Calculated properties

GeAsSe [Pnna] by HSE06+D3(BJ) => calculated bandgap energy 2.35 eV
LaAg2O4 [I41/a], (001) biaxial strain, ε = +0.75% by DFT-r2SCAN => cell volume per atom 13.9 Å³/atom
Ti8Mn3Ag [P4/mmm] by optB88-vdW (remark: doubtful: it includes the strain energy of another functional's geometry) => E_f -0.17 eV atom⁻¹
Ti2N2S [P-3m1] by DFT-r2SCAN => E_f -1.60 eV atom⁻¹
PtS2Cl6 [P-1], P = 4 GPa by r2SCAN+rVV10 => electron band mass 0.65 m_e
Ag5Al6 [Immm], P = 6 GPa by MS0 => calculated bandgap energy 0.00 eV
NbMnSb [P4/nmm] by WC (remark: doubtful: it includes the strain energy of another functional's geometry) => E_f -0.03 eV atom⁻¹
C9H7P3 [P-1] by DFT-r2SCAN => electron band mass 1.63 m_e
Al3PtAu2 [P4/mmm] by DFT-r2SCAN => cell volume per atom 15.5 Å³/atom
SrRuO3 [P21/m] by DFT-HSE06 => calculated minimum direct band gap 1.505 eV, GH 74.12 GPa, VRH Young's modulus 189.5 GPa, νH 0.278, isotropic aggregate VP 6.171 km/s, speed of sound (shear waves, polycrystal) 3.421 km/s [experiment: SrRuO3 (Pnma): shear modulus = 60.1 GPa (sound velocities), Young's modulus = 161 GPa (sound velocities), Poisson's ratio = 0.343 (polycrystal, 97% dense, ultrasonic pulse-echo), longitudinal speed of sound = 6.312 km/s (polycrystal, 295 K, experimental column of Table IV), transverse speed of sound = 3.083 km/s (polycrystal, 295 K, experimental column of Table IV)]
H8Ni3P2O12 [P21/c] by TPSSh => calculated bandgap energy 3.59 eV
MnCo2Pt4Ni [P2/m] by DFT-PBEsol => E_f -0.12 eV atom⁻¹